Calculated properties

When HgTe in F-43m is calculated with Stillinger-Weber (force field), the polycrystalline shear modulus in the Voigt-Reuss-Hill approximation is 14.42 GPa, the Hill Young's modulus E_H is 38.85 GPa, the C11 is 56.65 GPa, the C12 is 35.13 GPa, the C44 is 17.55 GPa and the Poisson's ratio (Voigt–Reuss–Hill average) is 0.347. When HgTe (F-43m) is measured, the shear modulus is 14.6 GPa (290 K, Hill average from single-crystal stiffnesses), the Young's modulus is 39.4 GPa (290 K, Hill average from single-crystal stiffnesses), the C11 is 53.61 GPa (single crystal, 298 K), the C12 is 41.5 GPa, the C44 is 20.4 GPa (single crystal, 290 K) and the Poisson's ratio is 0.344 (isotropic average of measured elastic constants).
When LiAl5O8 in Pmna is calculated with PBEsol, the polycrystalline shear modulus in the Voigt-Reuss-Hill approximation is 120.3 GPa and the Hill Young's modulus E_H is 301.6 GPa.
When In2Ga4Al6As3P9 in P1 is calculated with PET-OMAD-S (machine-learned potential), the polycrystalline shear modulus in the Voigt-Reuss-Hill approximation is 38.09 GPa, the Hill Young's modulus E_H is 97.51 GPa, the highest Gamma-point phonon wavenumber of the calculated cell is 434.6 cm^-1, the energy relative to the composition-weighted average of InGa2Al3As6 and InGa2Al3P6 in their P1 forms is 3.352 meV/atom, the Poisson's ratio (Voigt–Reuss–Hill average) is 0.280 and the H_V (empirical estimate) is 5.751 GPa.
We ran MACE-MPA-0 (machine-learned potential) on In2GaAl2Sb5 in Imm2 and found that its polycrystalline shear modulus in the Voigt-Reuss-Hill approximation is 21.60 GPa, its Hill Young's modulus E_H is 56.06 GPa, its Poisson's ratio (Voigt–Reuss–Hill average) is 0.298 and its H_V (empirical estimate) is 3.261 GPa.